Simulation summary

compound  symmetry  system  theory  remark  result  lab value
monoclinic In<sub>3</sub>GaAl<sub>2</sub>N<sub>6</sub>  Cm, #8  biaxial ε<sub>∥</sub> = +2%, (100) plane  HSE06@PBE  -  calculated band gap 1.73 eV  -
monoclinic In<sub>2</sub>GaAl<sub>2</sub>P<sub>5</sub>  Cm, #8  -  GGA-PBE  -  hole mass (harmonic mean over directions) 0.244 m_e  -
monoclinic Cu<sub>7</sub>In<sub>3</sub>  C2, #5  -  PW91+SOC  -  density of states within about 0.2 eV of the Fermi level 0.264 states/eV per atom  -
orthorhombic Ga<sub>3</sub>Al<sub>2</sub>N<sub>2</sub>Sb<sub>3</sub>  Imm2, #44  -  PET-MAD-S 1.6 (machine-learned potential)  -  energy of formation -0.15 eV per atom  -
rhombohedral Cd<sub>2</sub>LaSbO<sub>6</sub>  R-3, #148  -  GGA-PBEsol  -  energy of formation -1.89 eV per atom  -
hexagonal ThCu<sub>2</sub>  P6/mmm, #191  -  r²SCAN  -  volume 19.2 Å³ per atom  volume 19.29 Å³/atom (diffraction)
GeSiC2  R3m  -  HSEsol  -  calculated band gap 1.85 eV  -
Cd2ZnBr6  P-3m1  -  GLLB-SC  doubtful  hole mass (harmonic mean over directions) 1.303 m_e  -
PbGe7  P3m1  -  GGA-PBEsol  -  volume 24.8 Å³ per atom  -
rhombohedral InGaO<sub>3</sub>  R3c, #161  biaxial ε<sub>∥</sub> = +0.8%, (11-20) plane  r²SCAN  -  lattice constant a 5.288 Å; lattice constant c 13.93 Å; density 6.916 g/cm³; mean distance to the nearest neighbour 1.982 Å; shortest distance from In to its first shell of neighbours 2.116 Å; longest distance from In to its first shell of neighbours 2.262 Å  -
monoclinic Mn<sub>2</sub>CrO<sub>4</sub>  C2/c, #15  -  GGA-PBEsol  -  net moment 0.29 μB per atom  Mn2CrO4 (spinel): saturation moment per atom 0.154 μB
tetragonal TaRuCoAl  P4mm, #99  biaxial ε<sub>∥</sub> = +0.75%, (001) plane  GGA-PBEsol  without LO-TO splitting  top optical phonon 375 cm⁻¹  -
rhombohedral LiBiO<sub>3</sub>  R-3c, #167  under 5 GPa pressure  GGA-PBEsol  -  mean electron mass 0.54 electron masses  -
trigonal HfTiS<sub>4</sub>  P-3m1, #164  biaxial ε<sub>∥</sub> = -1%, (0001) plane  PET-OMat-S+D3(BJ) (machine-learned potential)  without LO-TO splitting  top optical phonon 365 cm⁻¹  -
hcp K  -  -  DFT-LDA  -  calculated band gap 0.00 eV  K (bcc, Im-3m): band gap 0 eV (a metal, no gap)
rhombohedral CuZnO<sub>2</sub>  R3m, #160  -  MACE-MPA-0 (machine-learned potential)  without LO-TO splitting  top optical phonon 484 cm⁻¹  -
double perovskite Ba<sub>2</sub>FeWO<sub>6</sub>  Fm-3m, #225  -  MACE-MPA-0 (machine-learned potential)  -  volume 14.4 Å³ per atom  volume 13.46 Å³/atom (diffraction)
tetragonal Ni<sub>9</sub>Pt<sub>2</sub>Mn  P4/mmm, #123  -  GGA-PBE  -  calculated band gap 0.00 eV  -
orthorhombic AgVF<sub>5</sub>  Pnma, #62  -  PBE+U  -  largest spin moment on one atom 0.990 μB  -
cubic BaBiO3  Fm-3m  -  GGA-PBEsol  -  volume 16.6 Å³ per atom  volume 16.90 Å³/atom (diffraction)
Ta4Co7Ge6  Im-3m  -  GGA-PBE  -  volume 13.6 Å³ per atom  -
trigonal In<sub>3</sub>GaSe<sub>4</sub>  P3m1, #156  (0001) biaxial strain, ε<sub>∥</sub> = +1%, ε<sub>⊥</sub> = 0  PET-MAD-S 1.6+D3(BJ) (machine-learned potential)  -  energy relative to the unstrained cell 1.665 meV/atom; mean in-plane stress, positive in tension 0.924 GPa  -
TiWCo3Al3  P-4m2  -  PET-OMat-S (machine-learned potential)  -  energy of formation -0.20 eV per atom  -
GeSe  -  2D sheet  PET-OMAD-S (machine-learned potential)  without LO-TO splitting  top optical phonon 229 cm⁻¹  -
trigonal BaSrMg<sub>4</sub>Sb<sub>4</sub>  P-3m1, #164  -  HSE06@PBE  -  calculated band gap 1.42 eV  -
trigonal CuCo<sub>2</sub>MnGe<sub>2</sub>  P-3m1, #164  +4.5% [1-100]/[0001] shear strain  PET-OMat-S (machine-learned potential)  -  energy relative to the unstrained cell 2.253 meV/atom; shear stress 1.322 GPa  -
Ti2WGe6  C222  +3% biaxial strain in the (001) plane  r²SCAN  -  volume 16.2 Å³ per atom  -
T2-phase NaNbO<sub>3</sub>  -  biaxial ε<sub>∥</sub> = -0.5%, (100) plane  GGA-PBEsol  -  mean electron mass 0.40 electron masses  -
hexagonal WO<sub>3</sub>  P6/mmm, #191  -  SevenNet-0 (machine-learned potential)  -  volume 15.7 Å³ per atom  volume 14.99 Å³/atom (diffraction)
Bi<sub>2</sub>Br<sub>2</sub>ClI<sub>3</sub>  -  2D sheet  PBE+D3  -  energy of formation -0.81 eV per atom  -
CuAu-ordered InGaP<sub>2</sub>  -  -  GGA-PBEsol  -  shear modulus (Hill average) 40.44 GPa; Young's modulus (Hill average) 102.7 GPa; elastic constant C11 135.7 GPa; elastic constant C12 30.12 GPa; elastic constant C13 56.41 GPa  -
WMoO6  P4/mmm  -  DFT-LDA  doubtful  density of states within about 0.2 eV of the Fermi level 0.087 states/eV per atom  -